Compound  Space group  System  measured  Functional  Remark  Result
AlZrSc  P4/nmm  -  -  DFT (r2SCAN)  -  atomic volume 21 Å³/atom
15R-ZnS  -  -  volume = 19.85 Å³/atom (15-layer polytype, diffraction)  Stillinger-Weber (force field)  -  atomic volume 20 Å³/atom
Al3B3As4Sb2  P3m1  -0.75% biaxial strain in the (0001) plane  -  DFT (PBEsol)  without LO-TO splitting  top zone-centre optical mode 613 cm^-1
K2HgBr3Cl  Cm  -  -  RS-DDH  -  calculated VBM–CBM gap 4.2 eV
In3AgLa2  P3m1  at 4.5 GPa  -  DFT (r2SCAN)  -  atomic volume 26 Å³/atom
AuIrHf4  P4/mmm  +3% uniaxial strain along [001], other dimensions held  -  DFT (r2SCAN)  -  density of states within about 0.2 eV of the Fermi energy 0.492 states/eV per atom; longitudinal stress in uniaxial tension (+) or compression (−) 5.483 GPa
SnAl5  Cmmm  -  -  hybrid DFT (HSE06)  -  atomic volume 18 Å³/atom
Zn2Mg3STe4  Cm  on the lattice of Cd3Zn2STe4  -  hybrid DFT (HSE06)  -  calculated smallest valence-to-conduction band gap at the same k-point 2.453 eV
Sn2Cd3ZnSr2Si2  C2  on the lattice of Sr2ZnCd3Ge2Si2  -  DFT (r2SCAN)  -  mean NN distance 2.725 Å; average distance from the Sn site to its 5 nearest neighbors 2.731 Å
BaSrO4  Cmmm  +0.5% biaxial strain in the (100) plane  -  DFT-LDA  without LO-TO splitting  top zone-centre optical mode 952 cm^-1
In2Al2PAs3  Cm  on the lattice of Ga2Al2PAs3  -  N12-SX  -  calculated smallest valence-to-conduction band gap at the same k-point 1.806 eV
Al2GaBP4  Pmm2  at 4.5 GPa  -  hybrid DFT (HSE06)  -  calculated VBM–CBM gap 1.6 eV
AgYS2  I41/amd  -  -  AM05  doubtful: it includes the strain energy of another functional's geometry  formation enthalpy -1.2 eV per atom
PdGe  P2_13  -  PdGe (Pnma): volume = 15.75 Å³/atom (diffraction)  vdW-DF3-opt2  -  atomic volume 16 Å³/atom
Cd3MgSeTe3  Pmm2  -2% uniaxial strain along [010]  -  hybrid DFT (HSE06)  -  calculated VBM–CBM gap 1.6 eV
AgK2Sb  Cmcm  -  AgK2Sb (C2221): volume = 33.97 Å³/atom (diffraction)  DFT-LDA  -  atomic volume 31 Å³/atom